Calculated properties

formula & space group & case & theory & remark & result & experimental value \\
\hline
AgC3ON3 & Pbca & (012) surface & DFT-r2SCAN & perhaps lowered by a distortion & specific surface energy 0.20 J/m² & - \\
Sr2Zn3(PO4)2(TeO3)2 & P21/c & - & r2SCAN+rVV10 & - & ρ 4.92 g/cm^3; energy above the lowest-energy combination of other phases -11 meV atom⁻¹; cohesive energy per atom 4.88 eV/atom & - \\
LN-type zinc metastannate & - & Si(i) center & a hydrogen-like model (on r2SCAN's band mass) & a hydrogen-like estimate & deepest defect level measured from the nearest band edge 0.22 eV & - \\
In2S3 & P61 & - & DFT-HSE06 & - & calculated E_g 2.78 eV & In2S3 (I41/amd): band gap 2.12 eV (powder, optical characterisation) \\
Bi3ScO6 & R-3 & - & DFT-r2SCAN & - & ρ 7.95 g/cm^3; energy above the lowest-energy combination of other phases 58 meV atom⁻¹; cohesive energy per atom 4.64 eV/atom & - \\
ordered Ba1.5Sr0.5MgSi2O7 & Cm & - & DFT-HSE06 & - & calculated minimum direct band gap 6.47 eV & - \\
ZnTaO3 & P-1 & - & DFT-HSE06 & - & E_form -2.17 eV/atom & - \\
L21 PrAu2In & - & - & DFT-r2SCAN & - & B_0 90 GPa & - \\